According to r2SCAN, MgZn6Ga12 (space group R-3, no. 148) has an average volume per atom of 17.8 Å³ per atom.
At the r²SCAN+rVV10 level, RbCuZrSe3 (space group P2_1/m, no. 11) shows an average volume per atom of 25.9 Å³ per atom.
At the r²SCAN+rVV10 level, RbKZn2BiAs (space group P3m1, no. 156) shows an average volume per atom of 30.4 Å³ per atom.
At the r2SCAN level, Si (space group C2/m, no. 12) shows an average volume per atom of 21.6 Å³ per atom. When Si (Fd-3m) is measured, the volume is 20.02 Å³/atom (300 K, diffraction).
According to r2SCAN, La2MnRh3Sn4 (space group P-4m2, no. 115) has an average volume per atom of 22.3 Å³ per atom.
According to r2SCAN, SrMgZn2 (space group P6_3/mmc, no. 194) has an average volume per atom of 25.3 Å³ per atom.
At the r2SCAN level, Zr2NbRu5Si2 (space group P4/mbm) shows an average volume per atom of 15.4 Å³ per atom.
According to r2SCAN, Na2Pr4O2Cl9 (space group P2_1/m, no. 11) has an average volume per atom of 24.9 Å³ per atom. Measurements on it find a volume of 24.35 Å³/atom (diffraction).
At the r²SCAN+rVV10 level, C14H8N2O4 (space group Pc) shows an average volume per atom of 9.9 Å³ per atom.
At the r2SCAN level, VIr6Al5 (space group Immm, no. 71) shows an average volume per atom of 13.6 Å³ per atom.
At the r2SCAN level, V (space group Pm-3n, no. 223) shows an average volume per atom of 13.5 Å³ per atom. When V (Im-3m) is measured, the volume is 13.83 Å³/atom (298 K, diffraction).
At the r2SCAN level, YZnGa (space group P6_3mc, no. 186) shows an average volume per atom of 19.9 Å³ per atom.
According to r2SCAN, ScZr3Al8 (space group R3m, no. 160) has an average volume per atom of 17.7 Å³ per atom.
According to r²SCAN+U, YCr(PO4)2 (space group P-3m1) has an average volume per atom of 11.9 Å³ per atom.
At the r²SCAN+rVV10 level, C3H6N4O5 (space group P21/c) shows an average volume per atom of 8.7 Å³ per atom. Measurements on it find a volume of 9.17 Å³/atom (103 K, diffraction).
At the r²SCAN+rVV10 level, CoAuTe4 (space group C2/m) shows an average volume per atom of 24.4 Å³ per atom.